Relaxed structures from a DFT study of interstitial N in HfS2 (P-3m1)

They can include metastable forms and reference structures, such as a clean host or a free molecule. Learned potentials proposed many of the starting structures, and made any amorphous part.

A periodic cell (Hf18NS36, charge -3), relaxed in r2SCAN+rVV10 with forces of up to 0.10 eV/Å left:
55
Lattice="10.8913 0 0 5.4457 9.4321 0 0 0 11.7602" pbc="T T T"
Hf 10.884 0.004 0.99
S 3.655 2.12 1.394
S 7.219 2.121 1.384
S 5.438 5.21 1.39
S 9.078 5.252 1.379
S 12.681 5.25 1.388
S 10.88 8.374 1.393
S 10.889 2.468 1.539
S 7.575 8.211 1.533
S 14.196 8.205 1.545
N 0.004 -0.001 2.937
S 2.147 1.229 4.333
S 8.769 1.226 4.337
S 5.453 6.966 4.336
S 5.46 1.065 4.481
S 3.661 4.185 4.484
S 7.266 4.186 4.492
S 10.901 4.226 4.484
S 9.121 7.312 4.48
S 12.687 7.315 4.487
Hf 5.456 9.431 4.885
Hf 1.822 3.129 5.906
Hf 5.456 3.142 5.914
Hf 9.094 3.118 5.911
Hf 3.657 6.311 5.916
Hf 7.257 6.309 5.908
Hf 10.902 6.283 5.94
Hf 9.072 9.427 5.906
Hf 12.742 9.431 5.914
S 10.909 1.926 7.066
S 7.128 8.472 7.068
S 14.672 8.466 7.085
S 9.075 5.231 7.346
S 12.731 5.231 7.346
S 10.902 8.396 7.346
S 3.641 2.093 7.371
S 7.273 2.095 7.376
S 5.462 5.241 7.374
S 5.442 1.04 10.29
S 3.605 4.209 10.285
S 7.262 4.201 10.292
S 10.891 4.197 10.264
S 9.065 7.345 10.259
S 12.701 7.337 10.256
S 1.662 0.968 10.545
S 9.208 0.965 10.562
S 5.431 7.513 10.568
Hf 3.597 0.011 11.721
Hf 7.271 -0.001 11.724
Hf 9.089 3.128 11.722
Hf 12.69 3.119 11.722
Hf 5.43 3.155 11.695
Hf 7.245 6.319 11.723
Hf 10.886 6.3 11.719
Hf 14.519 6.309 11.726

A periodic cell (Hf18NS36, charge -1), relaxed in r2SCAN+rVV10 with forces of up to 0.25 eV/Å left:
55
Lattice="10.8913 0 0 5.4457 9.4321 0 0 0 11.7602" pbc="T T T"
Hf 7.34 0.014 0.059
Hf 10.987 0.172 0.202
Hf 9.304 3.091 0.2
N 11.286 2.289 0.762
S 3.653 2.149 1.313
S 12.791 5.184 1.314
S 5.515 5.247 1.409
S 10.943 8.381 1.43
S 7.215 2.097 1.457
S 9.198 5.267 1.472
S 14.529 8.292 1.453
S 7.373 8.422 1.474
S 10.373 1.763 2.081
S 1.802 0.999 4.495
S 5.445 0.994 4.488
S 3.62 4.143 4.471
S 7.268 4.134 4.481
S 10.882 4.139 4.497
S 5.441 7.308 4.473
S 9.076 7.296 4.47
S 12.696 7.297 4.488
S 9.037 0.985 4.551
Hf 1.812 3.096 5.922
Hf 5.439 3.1 5.903
Hf 3.632 6.242 5.896
Hf 7.257 6.244 5.891
Hf 10.882 6.239 5.907
Hf 5.444 9.377 5.949
Hf 9.068 9.385 5.91
Hf 9.069 3.104 5.955
Hf 12.674 9.369 5.966
S 3.631 2.049 7.339
S 5.449 5.198 7.326
S 9.061 5.21 7.345
S 12.708 5.2 7.333
S 7.264 8.324 7.344
S 10.892 2.047 7.364
S 7.24 2.056 7.365
S 10.861 8.323 7.362
S 14.516 8.322 7.362
S 1.909 0.951 10.225
S 3.801 4.253 10.205
S 10.883 4.276 10.224
S 5.549 1.04 10.304
S 9.142 7.341 10.325
S 12.781 7.379 10.304
S 9.161 1.062 10.429
S 7.441 4.185 10.399
S 5.558 7.444 10.399
Hf 1.862 3.142 11.454
Hf 3.711 0.035 11.733
Hf 5.542 3.169 11.696
Hf 3.722 6.307 11.696
Hf 10.988 6.297 11.734
Hf 7.334 6.3 11.756

A periodic cell (Hf18NS36, charge +1), relaxed in r2SCAN+rVV10 with forces of up to 0.46 eV/Å left:
55
Lattice="10.8913 0 0 5.4457 9.4321 0 0 0 11.7602" pbc="T T T"
Hf 7.209 0.062 0.039
Hf 5.386 3.221 0.032
Hf 3.585 0.097 0.116
Hf 8.997 3.216 0.075
Hf 12.64 3.187 0.14
Hf 7.184 6.369 0.053
Hf 14.442 6.362 0.06
S 7.128 8.489 1.407
S 14.514 8.5 1.389
S 10.776 2.112 1.459
S 3.584 2.163 1.543
S 7.186 2.15 1.482
S 5.376 5.304 1.484
S 9.022 5.325 1.467
S 12.616 5.326 1.497
S 10.815 8.449 1.473
S 1.881 1.008 4.492
S 5.558 1.012 4.486
S 9.181 1.027 4.544
S 3.734 4.14 4.515
S 7.366 4.099 4.518
S 5.523 7.258 4.487
S 9.167 7.251 4.489
S 12.793 7.276 4.511
S 10.966 4.078 4.582
Hf 9.192 9.376 5.849
Hf 1.955 3.107 5.922
Hf 7.337 6.213 5.92
Hf 5.537 9.338 5.885
Hf 12.792 9.366 5.938
Hf 5.515 3.082 5.978
Hf 9.087 3.109 5.989
Hf 3.714 6.243 5.961
Hf 10.986 6.236 5.962
S 7.369 8.304 7.313
S 3.722 2.004 7.362
S 7.333 2.025 7.403
S 5.533 5.184 7.377
S 9.147 5.191 7.391
S 12.798 5.176 7.383
S 10.959 8.342 7.359
S 14.621 8.342 7.369
S 11.071 1.976 7.502
S 1.32 0.741 9.376
S 8.927 1.173 10.312
S 5.374 7.321 10.329
S 5.329 1.113 10.376
S 3.53 4.226 10.403
S 10.857 4.216 10.386
S 7.192 4.258 10.378
S 12.64 7.396 10.357
S 8.99 7.452 10.367
N 1.802 1.253 10.854
Hf 10.873 0.137 11.541
Hf 10.816 6.349 11.75

A periodic cell (Hf18NS36, charge -2, atomic moments summing to 0.7 μB), relaxed in r2SCAN+rVV10 with forces of up to 0.11 eV/Å left:
55
Lattice="10.8913 0 0 5.4457 9.4321 0 0 0 11.7602" pbc="T T T"
Hf 0.097 0.061 0.888
S 3.756 2.175 1.404
S 7.334 2.186 1.409
S 5.554 5.271 1.41
S 9.187 5.309 1.399
S 12.79 5.305 1.405
S 10.987 8.429 1.407
S 11.017 2.487 1.548
S 7.656 8.303 1.548
S 14.34 8.284 1.59
N 0.001 0.001 2.937
S 8.684 1.131 4.325
S 2.002 1.15 4.284
S 5.325 6.949 4.327
S 5.354 1.003 4.462
S 3.553 4.13 4.47
S 7.154 4.127 4.475
S 10.787 4.167 4.466
S 9.009 7.252 4.461
S 12.583 7.265 4.467
Hf 16.244 9.375 4.986
Hf 5.336 3.07 5.898
Hf 8.973 3.063 5.9
Hf 12.598 3.083 5.878
Hf 7.146 6.24 5.896
Hf 10.795 6.229 5.909
Hf 14.424 6.257 5.913
Hf 8.973 9.359 5.877
Hf 12.628 9.363 5.911
S 10.804 1.856 7.039
S 7.012 8.426 7.04
S 14.567 8.412 7.095
S 3.517 2.024 7.34
S 5.354 5.182 7.348
S 8.97 5.175 7.325
S 12.618 5.163 7.328
S 10.786 8.338 7.33
S 7.17 2.038 7.357
S 5.556 1.099 10.308
S 3.719 4.272 10.303
S 7.375 4.261 10.309
S 10.986 4.254 10.279
S 9.172 7.396 10.28
S 12.823 7.409 10.294
S 1.773 1.026 10.538
S 9.33 1.012 10.594
S 5.536 7.58 10.595
Hf 3.709 0.073 11.723
Hf 1.912 3.181 11.718
Hf 5.546 3.213 11.725
Hf 9.2 3.199 11.737
Hf 7.367 6.371 11.735
Hf 11.007 6.36 11.735
Hf 7.37 0.075 11.757
Hf 3.743 6.351 11.756

A periodic cell (Hf18NS36, atomic moments summing to 0.7 μB), relaxed in r2SCAN+rVV10 with forces of up to 0.44 eV/Å left:
55
Lattice="10.8913 0 0 5.4457 9.4321 0 0 0 11.7602" pbc="T T T"
Hf 10.858 6.325 0.048
Hf 7.255 0.042 0.08
Hf 5.426 3.196 0.071
Hf 9.052 3.184 0.079
Hf 7.222 6.334 0.073
Hf 14.497 6.348 0.094
Hf 3.605 0.083 0.176
Hf 12.706 3.164 0.217
S 14.553 8.469 1.433
S 7.236 2.136 1.506
S 10.81 2.103 1.513
S 5.423 5.284 1.516
S 9.053 5.288 1.491
S 12.671 5.322 1.543
S 7.186 8.41 1.487
S 10.885 8.418 1.521
S 3.666 2.164 1.623
S 1.855 1.018 4.439
S 9.091 1.018 4.446
S 7.284 4.142 4.446
S 5.469 7.282 4.447
S 5.498 1.02 4.463
S 3.675 4.168 4.473
S 10.923 4.162 4.462
S 9.121 7.289 4.456
S 12.748 7.303 4.478
Hf 5.469 9.39 5.829
Hf 1.859 3.117 5.868
Hf 5.481 3.106 5.912
Hf 9.092 3.114 5.878
Hf 7.295 6.225 5.868
Hf 3.667 6.255 5.918
Hf 10.934 6.253 5.907
Hf 9.126 9.397 5.859
Hf 12.746 9.393 5.906
S 3.658 2.052 7.316
S 7.298 2.064 7.335
S 10.916 2.057 7.289
S 5.488 5.204 7.336
S 9.106 5.2 7.324
S 12.743 5.194 7.337
S 7.289 8.33 7.265
S 10.919 8.353 7.329
S 14.577 8.363 7.329
S 1.392 0.714 9.558
S 5.367 1.089 10.422
S 9.003 1.128 10.36
S 3.565 4.197 10.445
S 7.233 4.232 10.398
S 10.921 4.188 10.432
S 5.408 7.297 10.37
S 9.038 7.44 10.42
S 12.679 7.376 10.397
N 1.94 1.219 11.05
Hf 0.078 0.108 11.639

A periodic cell (Hf36NS72, charge -1), relaxed in r2SCAN+rVV10:
109
Lattice="10.8913 -6.2881 -5.8801 0 12.5762 -5.8801 10.8913 6.2881 5.8801" pbc="T T T"
S 10.367 8.088 -9.702
S 10.852 -1.992 -7.452
S 12.762 1.109 -7.369
S 16.366 7.363 -7.35
S 9.11 1.097 -7.336
S 7.306 4.232 -7.289
S 10.928 4.241 -7.301
S 14.57 4.233 -7.327
S 5.499 7.363 -7.289
S 12.73 7.362 -7.293
S 3.686 10.493 -7.335
S 7.317 10.495 -7.301
S 10.921 10.495 -7.295
S 14.548 10.499 -7.333
S 18.18 10.525 -7.341
S 9.084 7.345 -7.23
Hf 10.963 0.015 -5.952
Hf 7.335 -0.009 -5.897
Hf 5.493 3.154 -5.891
Hf 9.122 3.152 -5.872
Hf 12.758 3.168 -5.898
Hf 3.659 6.333 -5.889
Hf 14.577 6.321 -5.89
Hf 1.839 9.509 -5.898
Hf 5.471 9.476 -5.871
Hf 12.756 9.466 -5.873
Hf 16.387 9.458 -5.911
Hf 7.275 6.301 -5.811
Hf 10.938 6.306 -5.829
Hf 9.112 9.471 -5.83
Hf 10.947 -6.084 -5.703
Hf 9.276 -3.191 -5.705
N 11.255 -3.978 -5.164
S 12.771 -1.079 -4.592
S 7.304 2.113 -4.453
S 10.957 2.107 -4.476
S 14.576 2.115 -4.482
S 16.392 5.273 -4.47
S 3.662 8.422 -4.452
S 14.573 8.412 -4.457
S 18.189 8.408 -4.486
S 16.348 11.54 -4.468
S 5.483 11.588 -4.476
S 12.751 11.566 -4.456
S 9.179 -1.002 -4.439
S 5.455 5.25 -4.438
S 9.118 5.249 -4.417
S 12.772 5.258 -4.444
S 7.286 8.423 -4.417
S 10.942 8.419 -4.423
S 19.944 11.474 -4.434
S 1.903 11.602 -4.438
S 9.12 11.583 -4.444
S 1.881 0.969 -1.572
S 3.795 4.292 -1.574
S 5.521 1.073 -1.487
S 12.739 1.068 -1.47
S 16.384 1.057 -1.46
S 7.342 4.236 -1.467
S 10.938 4.224 -1.454
S 14.563 4.225 -1.473
S 5.519 7.392 -1.469
S 9.133 7.373 -1.453
S 12.762 7.371 -1.458
S 7.308 10.513 -1.456
S 10.945 10.517 -1.459
S 9.12 13.652 -1.473
S 9.132 1.075 -1.448
S 20.021 1.083 -1.361
S 18.282 4.185 -1.387
S 16.406 7.357 -1.449
S 14.574 10.516 -1.442
S 12.754 13.68 -1.448
S 10.945 16.891 -1.388
Hf 1.829 3.156 -0.351
Hf 3.673 0.063 -0.072
Hf 5.484 3.182 -0.065
Hf 16.423 3.17 -0.057
Hf 3.678 6.31 -0.065
Hf 9.137 15.791 -0.057
Hf 7.303 0.04 -0.018
Hf 10.943 0.038 -0.01
Hf 14.563 0.036 -0.031
Hf 18.201 0.033 0.025
Hf 9.123 3.178 -0.019
Hf 12.772 3.167 -0.037
Hf 7.308 6.322 -0.031
Hf 10.949 6.318 -0.025
Hf 14.582 6.307 -0.033
Hf 5.496 9.462 -0.02
Hf 9.126 9.474 -0.026
Hf 12.754 9.465 -0.025
Hf 7.308 12.629 -0.036
Hf 10.931 12.626 -0.034
S 3.633 2.175 1.289
S 7.298 2.14 1.399
S 10.944 2.134 1.41
S 14.556 2.123 1.393
S 18.087 2.11 1.444
S 5.486 5.268 1.384
S 9.128 5.28 1.409
S 12.764 5.261 1.395
S 16.389 5.264 1.403
S 7.319 8.418 1.41
S 10.939 8.417 1.406
S 14.562 8.402 1.408
S 9.116 11.574 1.395
S 12.737 11.561 1.408
S 10.933 14.712 1.402

A periodic cell (Hf36NS72, charge +1), relaxed in r2SCAN+rVV10 with forces of up to 0.12 eV/Å left:
109
Lattice="10.8913 -6.2881 -5.8801 0 12.5762 -5.8801 10.8913 6.2881 5.8801" pbc="T T T"
S 10.916 -2.092 -7.299
S 9.072 1.087 -7.324
S 12.698 1.083 -7.321
S 7.259 4.246 -7.326
S 10.88 4.235 -7.322
S 14.521 4.23 -7.304
S 5.421 7.387 -7.326
S 9.057 7.381 -7.322
S 12.697 7.376 -7.312
S 16.337 7.365 -7.293
S 7.237 10.535 -7.334
S 10.875 10.52 -7.323
S 14.505 10.518 -7.31
S 18.13 10.518 -7.315
S 3.59 10.594 -7.323
Hf 9.056 -3.098 -5.868
Hf 7.257 0.036 -5.888
Hf 10.878 0.039 -5.901
Hf 14.508 0.032 -5.891
Hf 5.466 3.201 -5.886
Hf 9.071 3.189 -5.889
Hf 12.685 3.185 -5.888
Hf 7.25 6.339 -5.883
Hf 10.877 6.333 -5.889
Hf 14.505 6.331 -5.866
Hf 3.615 6.353 -5.87
Hf 5.419 9.48 -5.925
Hf 9.055 9.474 -5.896
Hf 12.687 9.47 -5.878
Hf 16.319 9.477 -5.88
Hf 19.955 9.505 -5.87
Hf 12.684 -3.119 -5.786
Hf 16.294 3.182 -5.84
Hf 18.139 6.359 -5.829
Hf 3.62 12.646 -5.806
S 10.831 -4.204 -4.478
S 9.066 -0.999 -4.452
S 7.256 2.14 -4.454
S 10.88 2.126 -4.457
S 5.438 5.287 -4.452
S 9.06 5.286 -4.453
S 12.684 5.277 -4.45
S 10.863 8.428 -4.454
S 3.615 8.453 -4.463
S 7.224 8.451 -4.466
S 1.73 11.606 -4.522
S 5.413 11.588 -4.453
S 9.035 11.574 -4.458
S 20.031 11.629 -4.543
S 12.689 -1.005 -4.431
S 14.49 2.123 -4.439
S 16.311 5.279 -4.423
S 14.504 8.428 -4.443
S 18.141 8.445 -4.428
S 12.68 11.567 -4.446
S 16.327 11.571 -4.441
S 12.686 1.058 -1.451
S 19.867 1.15 -1.496
S 10.873 4.225 -1.452
S 14.501 4.226 -1.459
S 16.35 7.395 -1.464
S 10.87 16.728 -1.496
S 5.381 1.1 -1.427
S 9.056 1.092 -1.449
S 16.309 1.082 -1.436
S 3.587 4.204 -1.409
S 7.241 4.243 -1.427
S 18.136 4.24 -1.44
S 5.438 7.381 -1.416
S 9.079 7.407 -1.384
S 12.682 7.387 -1.443
S 7.258 10.514 -1.385
S 10.865 10.481 -1.361
S 14.527 10.537 -1.439
S 9.057 13.646 -1.402
S 12.683 13.654 -1.425
N 1.837 1.214 -0.963
Hf 12.693 3.127 -0.057
Hf 14.551 6.337 -0.077
Hf 10.867 0.022 0.002
Hf 14.522 0.03 0.008
Hf 18.152 0.036 0.006
Hf 7.247 0.057 -0.033
Hf 5.43 3.199 0.005
Hf 9.055 3.175 -0.003
Hf 16.327 3.176 -0.015
Hf 7.245 6.327 0.02
Hf 10.89 6.293 -0.031
Hf 9.001 9.503 0.045
Hf 12.758 9.494 -0.022
Hf 10.879 12.631 0.029
Hf 12.681 15.782 -0.011
S 7.247 2.135 1.426
S 10.881 2.133 1.411
S 14.496 2.142 1.417
S 18.125 2.141 1.434
S 5.428 5.284 1.443
S 9.082 5.278 1.43
S 12.729 5.252 1.393
S 16.314 5.29 1.407
S 14.537 8.41 1.403
S 12.71 11.564 1.44
S 10.881 14.73 1.442
S 3.633 2.149 1.495
S 7.238 8.418 1.468
S 10.963 8.384 1.525
S 9.068 11.568 1.478
S 12.229 7.087 3.425
Hf 10.93 6.399 5.585

A periodic cell (Hf36NS72, atomic moments summing to 0.7 μB), relaxed in r2SCAN+rVV10 with forces of up to 0.13 eV/Å left:
109
Lattice="10.8913 -6.2881 -5.8801 0 12.5762 -5.8801 10.8913 6.2881 5.8801" pbc="T T T"
S 9.061 1.071 -7.3
S 12.679 1.062 -7.29
S 7.236 4.233 -7.314
S 10.86 4.223 -7.307
S 14.489 4.227 -7.298
S 5.408 7.388 -7.302
S 9.04 7.37 -7.306
S 12.672 7.366 -7.298
S 16.31 7.376 -7.284
S 7.217 10.529 -7.295
S 10.857 10.508 -7.304
S 14.497 10.507 -7.289
S 18.131 10.516 -7.289
S 10.934 -2.127 -7.234
S 3.58 10.602 -7.243
Hf 10.863 0.018 -5.861
Hf 14.491 0.017 -5.853
Hf 9.047 3.178 -5.876
Hf 12.671 3.175 -5.87
Hf 16.306 3.179 -5.871
Hf 7.227 6.327 -5.874
Hf 10.855 6.319 -5.874
Hf 14.491 6.325 -5.86
Hf 18.13 6.336 -5.857
Hf 5.404 9.475 -5.867
Hf 9.039 9.464 -5.872
Hf 12.675 9.462 -5.864
Hf 16.319 9.474 -5.853
Hf 9.051 -3.115 -5.837
Hf 1.775 9.478 -5.841
Hf 19.947 9.492 -5.835
Hf 18.151 12.604 -5.844
Hf 12.7 -3.14 -5.673
Hf 3.589 12.65 -5.693
S 7.225 2.129 -4.451
S 19.998 11.599 -4.482
S 10.803 -4.191 -4.387
S 9.041 -1.007 -4.424
S 12.678 -0.974 -4.367
S 10.857 2.125 -4.439
S 14.492 2.131 -4.44
S 5.413 5.267 -4.447
S 9.038 5.274 -4.44
S 12.669 5.272 -4.438
S 16.303 5.268 -4.435
S 3.603 8.413 -4.432
S 7.223 8.423 -4.439
S 10.853 8.414 -4.439
S 14.492 8.422 -4.43
S 18.122 8.413 -4.416
S 1.733 11.538 -4.398
S 5.442 11.554 -4.378
S 9.043 11.562 -4.441
S 12.669 11.563 -4.442
S 16.307 11.567 -4.42
S 10.845 4.201 -1.478
S 14.508 4.21 -1.466
S 9.021 7.374 -1.473
S 12.682 7.375 -1.487
S 16.334 7.374 -1.453
S 10.852 10.53 -1.455
S 14.505 10.53 -1.451
S 5.35 1.081 -1.355
S 9.027 1.072 -1.429
S 12.681 1.05 -1.446
S 16.31 1.072 -1.42
S 19.901 1.118 -1.428
S 7.204 4.217 -1.414
S 18.139 4.222 -1.424
S 5.399 7.36 -1.419
S 7.216 10.528 -1.436
S 9.04 13.658 -1.412
S 12.679 13.67 -1.416
S 10.86 16.735 -1.428
S 3.565 4.174 -1.348
N 1.934 1.198 -0.718
Hf 12.68 3.15 -0.062
Hf 10.852 6.316 -0.093
Hf 14.507 6.321 -0.064
Hf 12.681 9.476 -0.056
Hf 7.221 0.045 0.021
Hf 10.857 0.028 0.003
Hf 14.51 0.028 0.015
Hf 9.044 3.173 -0.006
Hf 16.32 3.169 -0.007
Hf 7.232 6.329 0
Hf 18.128 6.308 0.005
Hf 9.028 9.478 -0.041
Hf 16.313 9.47 -0.011
Hf 10.858 12.62 0.004
Hf 14.485 12.616 0.008
Hf 5.422 3.185 0.061
S 12.671 5.259 1.346
S 10.873 2.138 1.412
S 14.481 2.143 1.418
S 9.074 5.285 1.405
S 16.287 5.281 1.416
S 7.245 8.424 1.426
S 10.857 8.409 1.364
S 14.48 8.409 1.388
S 9.052 11.542 1.433
S 12.677 11.539 1.423
S 7.258 2.135 1.461
S 18.105 2.133 1.459
S 5.438 5.296 1.463
S 10.86 14.689 1.466
S 3.671 2.164 1.615
S 12.281 7.061 3.655
Hf 10.976 6.386 5.728

A periodic cell (Hf18NS36, charge +1), relaxed in r2SCAN+rVV10 with forces of up to 0.50 eV/Å left:
55
Lattice="10.8913 0 0 5.4457 9.4321 0 0 0 11.7602" pbc="T T T"
Hf 5.468 3.318 0.028
Hf 9.094 3.321 0.046
Hf 10.856 6.507 0.011
Hf 3.654 0.168 0.053
Hf 12.735 3.224 0.071
Hf 7.275 6.453 0.052
S 7.279 2.247 1.44
S 10.925 8.587 1.438
S 14.557 8.604 1.391
S 3.66 2.255 1.488
S 10.907 2.256 1.48
S 5.445 5.414 1.456
S 9.092 5.416 1.471
S 7.271 8.562 1.454
S 12.716 5.574 1.644
S 13.191 7.1 3.432
S 8.995 0.826 4.439
S 3.573 3.938 4.391
S 7.229 4.022 4.44
S 5.507 7.191 4.4
S 5.438 0.831 4.458
S 1.782 0.874 4.458
S 10.872 4.062 4.471
S 9.086 7.147 4.492
N 12.504 7.053 4.92
Hf 14.396 6.138 5.593
Hf 9.045 2.969 5.84
Hf 1.771 2.964 5.927
Hf 5.397 2.995 5.87
Hf 7.219 6.104 5.912
Hf 5.4 9.24 5.868
Hf 9.021 9.249 5.873
Hf 10.876 6.11 5.994
Hf 12.627 9.276 5.96
S 5.323 5.096 7.22
S 14.476 8.129 7.227
S 3.61 1.92 7.315
S 7.226 1.913 7.312
S 10.831 1.906 7.301
S 9.024 5.023 7.342
S 12.743 5.047 7.311
S 7.218 8.211 7.327
S 10.848 8.222 7.379
S 5.434 1.236 10.329
S 9.117 1.25 10.326
S 5.48 7.515 10.333
S 12.715 7.478 10.347
S 1.855 1.263 10.356
S 3.592 4.375 10.415
S 7.28 4.367 10.365
S 10.974 4.387 10.437
S 9.076 7.524 10.359
Hf 7.268 0.202 11.692
Hf 14.578 6.499 11.745
Hf 10.923 0.176 11.752

A periodic cell (Hf36NS72, charge +1), relaxed in r2SCAN+rVV10 with forces of up to 0.23 eV/Å left:
109
Lattice="10.8913 -6.2881 -5.8801 0 12.5762 -5.8801 10.8913 6.2881 5.8801" pbc="T T T"
Hf 10.918 6.329 -11.663
S 3.615 10.421 -7.379
S 10.902 -2.094 -7.314
S 9.078 1.088 -7.329
S 12.697 1.083 -7.335
S 10.898 4.241 -7.322
S 14.518 4.236 -7.32
S 7.308 4.263 -7.347
S 5.463 7.387 -7.322
S 9.085 7.393 -7.314
S 12.703 7.385 -7.312
S 16.325 7.389 -7.323
S 7.267 10.533 -7.318
S 14.508 10.548 -7.306
S 18.147 10.541 -7.317
S 10.897 10.557 -7.29
Hf 9.061 -3.108 -5.877
Hf 10.876 0.046 -5.913
Hf 7.276 0.051 -5.877
Hf 9.097 3.199 -5.882
Hf 12.708 3.185 -5.893
Hf 16.322 3.192 -5.881
Hf 10.894 6.334 -5.877
Hf 14.515 6.333 -5.886
Hf 18.137 6.342 -5.891
Hf 3.64 6.351 -5.907
Hf 7.266 6.357 -5.879
Hf 1.808 9.475 -5.854
Hf 5.446 9.502 -5.876
Hf 9.072 9.479 -5.881
Hf 12.704 9.476 -5.866
Hf 16.331 9.475 -5.887
Hf 19.96 9.488 -5.892
Hf 12.674 -3.092 -5.82
Hf 10.853 12.611 -5.821
Hf 14.546 12.597 -5.836
S 9.082 -0.997 -4.456
S 12.699 -1.037 -4.458
S 10.901 2.121 -4.456
S 14.506 2.107 -4.466
S 7.258 2.162 -4.479
S 5.453 5.279 -4.477
S 12.708 5.275 -4.451
S 18.146 8.438 -4.457
S 1.885 11.559 -4.463
S 5.349 11.618 -4.547
S 10.88 -4.133 -4.396
S 9.081 5.279 -4.446
S 16.33 5.283 -4.449
S 3.638 8.421 -4.449
S 7.258 8.438 -4.444
S 10.886 8.428 -4.444
S 14.525 8.425 -4.447
S 9.052 11.575 -4.426
S 12.708 11.567 -4.425
S 16.349 11.57 -4.434
S 19.951 11.568 -4.426
S 5.518 1.13 -1.5
S 3.578 4.182 -1.454
S 16.353 7.381 -1.461
S 10.855 10.546 -1.469
S 14.528 10.545 -1.483
S 9.097 1.117 -1.395
S 12.703 1.123 -1.379
S 16.323 1.11 -1.407
S 19.995 1.085 -1.405
S 7.281 4.244 -1.417
S 18.141 4.233 -1.424
S 5.441 7.37 -1.446
S 9.056 7.394 -1.421
S 12.693 7.362 -1.425
S 7.236 10.533 -1.445
S 9.064 13.686 -1.441
S 12.697 13.678 -1.439
S 10.897 16.862 -1.41
S 10.949 4.271 -1.314
S 14.467 4.255 -1.349
N 1.65 0.982 -0.995
Hf 3.528 0.049 -0.31
Hf 12.685 9.53 -0.09
Hf 16.389 9.521 -0.086
Hf 7.225 0.041 0.009
Hf 18.161 0.055 -0.004
Hf 5.428 3.169 -0.019
Hf 9.061 3.196 0.044
Hf 16.338 3.203 0.028
Hf 3.631 6.322 -0.05
Hf 7.234 6.329 0.021
Hf 10.831 6.407 0.018
Hf 14.561 6.395 -0.02
Hf 9.04 9.511 -0.001
Hf 10.885 12.637 -0.015
Hf 12.71 3.095 0.062
S 3.615 2.058 1.333
S 7.234 2.146 1.444
S 18.152 2.146 1.446
S 5.414 5.268 1.415
S 16.333 5.319 1.439
S 7.248 8.439 1.436
S 10.891 8.497 1.412
S 14.554 8.516 1.354
S 9.063 11.59 1.426
S 12.707 11.571 1.398
S 10.878 14.715 1.431
S 14.536 2.14 1.481
S 10.886 2.151 1.496
S 9.058 5.313 1.461
S 12.713 5.472 1.614
S 13.192 7.15 3.391

A periodic cell (Hf18NS36, charge +1), relaxed in r2SCAN+rVV10 with forces of up to 0.64 eV/Å left:
55
Lattice="10.8913 0 0 5.4457 9.4321 0 0 0 11.7602" pbc="T T T"
Hf 5.437 3.173 0.007
Hf 7.235 0.016 0.056
Hf 9.075 3.193 0.058
S 3.626 2.116 1.422
S 10.896 2.107 1.427
S 5.444 5.279 1.406
S 9.07 5.299 1.417
S 12.705 5.274 1.409
S 7.267 8.397 1.411
S 10.869 8.406 1.437
S 14.534 8.415 1.423
S 7.254 2.127 1.456
S 3.48 4.287 4.34
S 1.73 1.107 4.382
S 5.355 1.095 4.374
S 7.228 4.273 4.395
S 5.324 7.418 4.399
S 8.993 7.406 4.425
S 12.568 7.356 4.378
S 8.941 1.158 4.498
S 10.679 4.209 4.508
Hf 5.358 3.252 5.722
Hf 12.555 9.364 5.734
Hf 10.831 0.091 5.821
Hf 12.587 3.213 5.812
Hf 14.418 6.307 5.807
Hf 7.159 6.36 5.778
Hf 3.515 0.086 5.886
Hf 10.728 6.274 5.89
Hf 8.859 3.119 6.099
N 6.874 2.391 6.843
S 3.56 2.193 7.233
S 5.336 5.3 7.246
S 10.918 2.127 7.313
S 12.616 5.304 7.27
S 7.155 8.438 7.268
S 14.433 8.425 7.274
S 10.814 8.472 7.277
S 8.918 5.322 7.352
S 7.761 1.531 7.879
S 1.815 1.077 10.308
S 5.461 1.077 10.33
S 3.633 4.216 10.312
S 7.272 4.187 10.313
S 10.876 4.212 10.328
S 5.444 7.369 10.291
S 9.079 7.369 10.299
S 12.706 7.394 10.314
S 9.066 1.087 10.364
Hf 3.627 0.028 11.73
Hf 12.709 3.178 11.747
Hf 7.255 6.31 11.712
Hf 10.899 6.316 11.726
Hf 14.519 6.318 11.727
Hf 0.034 0.01 11.753

A periodic cell (Hf18NS36, charge +1), relaxed in r2SCAN+rVV10 with forces of up to 0.25 eV/Å left:
55
Lattice="10.8913 0 0 5.4457 9.4321 0 0 0 11.7602" pbc="T T T"
Hf 0.037 0.009 0.005
Hf 3.669 0.012 0.012
Hf 7.297 0.012 0.017
Hf 1.841 3.154 0.033
Hf 3.659 6.311 0.041
Hf 10.926 6.303 0.019
Hf 5.484 3.147 0.124
Hf 9.141 3.145 0.115
Hf 7.311 6.313 0.102
S 10.926 8.399 1.448
S 3.645 2.094 1.481
S 7.307 2.075 1.506
S 10.955 2.08 1.492
S 5.465 5.274 1.503
S 9.145 5.268 1.506
S 12.735 5.252 1.459
S 7.295 8.428 1.472
S 14.558 8.405 1.456
S 1.72 1.065 4.409
S 5.429 1.06 4.392
S 3.48 4.208 4.352
S 7.235 4.174 4.356
S 10.866 4.256 4.439
S 9.077 7.337 4.377
S 12.696 7.28 4.392
S 5.377 7.398 4.378
S 8.968 1.113 4.499
Hf 5.269 3.2 5.735
Hf 7.214 6.327 5.735
Hf 12.645 9.25 5.715
Hf 3.573 0.001 5.768
Hf 9.045 3.246 5.798
Hf 10.837 0.025 5.886
Hf 12.634 3.133 5.89
Hf 3.723 6.225 5.877
Hf 10.856 6.285 5.919
N 5.481 5.256 6.643
S 3.557 2.053 7.233
S 7.211 8.36 7.249
S 10.797 2.129 7.3
S 12.732 5.25 7.308
S 9.009 5.345 7.275
S 14.44 8.375 7.266
S 10.87 8.46 7.263
S 7.163 2.628 7.486
S 5.814 4.272 7.978
S 1.85 1.064 10.341
S 12.743 7.35 10.346
S 5.484 1.097 10.365
S 9.111 1.086 10.365
S 3.682 4.195 10.391
S 10.915 4.192 10.37
S 5.501 7.32 10.362
S 9.099 7.342 10.361
S 7.334 4.2 10.498
